Pd5AlI2 (I4/mmm): theory against experiment

Lattice constant c: measured: 19.559 Å (diffraction) | calculated: PBE+D3(BJ) 19.41 Å
Volume: measured: 20.07 Å³/atom (diffraction) | calculated: DFT (PBE) 22.28 Å³/atom; r²SCAN+rVV10 20.26 Å³/atom; rev-vdW-DF2 20.27 Å³/atom; PBE+D3(BJ) 19.5 Å³/atom; DFT (r2SCAN) 21.24 Å³/atom
Lattice constant a: measured: 4.034 Å (tetragonal van der Waals layered, single crystal, 101 K, single-crystal X-ray diffraction); 4.052 Å (single crystal, X-ray diffraction) | calculated: PBE+D3(BJ) 4.009 Å
Density: measured: 8.405 g/cm³ (single crystal, X-ray density, X-ray diffraction) | calculated: rev-vdW-DF2 8.32 g/cm³; DFT (PBE) 7.57 g/cm³; PBE+D3(BJ) 8.653 g/cm³; r²SCAN+rVV10 8.33 g/cm³; DFT (r2SCAN) 7.94 g/cm³